Formula  Symmetry  Theory  V/N [Å3/atom]  measured
monoclinic HfPtSe<sub>3</sub>Te  Cm  rVV10  25.7  -
Pb3SSe2  C2/c  DFT-PBEsol  27.5  -
monoclinic Ag<sub>7</sub>InSn<sub>2</sub>  C2/m  DFT-PBEsol  18.5  -
Ca2Y4AlGaO2  I4/mmm  DFT-r2SCAN  21.0  -
orthorhombic Sc<sub>3</sub>Se  Cmcm  DFT-PBEsol  20.5  -
orthorhombic mercury selenide  Cmc2<sub>1</sub>  DFT-r2SCAN  29.6  HgSe (F-43m): volume = 27.98 Å³/atom (diffraction)
monoclinic Zr<sub>2</sub>Ti<sub>2</sub>SeS<sub>7</sub>  Cm  r2SCAN+D3(BJ)  21.3  -
In2Ga6Se7S  Cm  PET-OMat-S+D3(BJ) (machine-learned potential)  25.5  -
RuCoZn6  Pmm2  DFT-HSE06  13.3  -
tetragonal CaIrNiP<sub>2</sub>  I-4m2  optB88-vdW  15.6  -
triclinic Fe<sub>10</sub>CoNi  P-1  DFT-r2SCAN  11.6  -
trigonal BaLa<sub>2</sub>Co  P-3m1  DFT-r2SCAN  37.0  -
wurtzite indium nitride  -  PET-OMat-S (machine-learned potential)  16.1  volume = 15.39 Å³/atom (diffraction)
tetragonal Au<sub>5</sub>Cu  P4/mmm  DFT-r2SCAN  16.5  -
Sr3In2P4  Pnnm  DFT-HSE06  27.0  -
KCN5O2  Cc  DFT-HSE06  14.7  -
tetragonal ZrCd  P4/nmm  DFT-r2SCAN  21.8  -
orthorhombic W<sub>3</sub>Ta<sub>3</sub>Al<sub>2</sub>  Pmm2  DFT-PBEsol  16.1  -
Gd2S3-type scandium oxide  Pnma  DFT-r2SCAN  10.3  Sc2O3 (Ia-3): volume = 11.89 Å³/atom (296 K, diffraction)
monoclinic In<sub>2</sub>Al<sub>2</sub>SeS<sub>3</sub>  Cm  DFT-PBEsol  25.9  -
trigonal CuPdAu<sub>7</sub>  P312  PET-OMAD-S (machine-learned potential)  16.1  -
Zr3ZnO  Cmcm  vdW-DF3-opt2  16.7  -
MgZrN2  I41/amd  DFT-r2SCAN  11.4  -
monoclinic Cd<sub>2</sub>Zn<sub>3</sub>S<sub>2</sub>Te<sub>3</sub>  Cm  DFT-PBEsol  26.6  -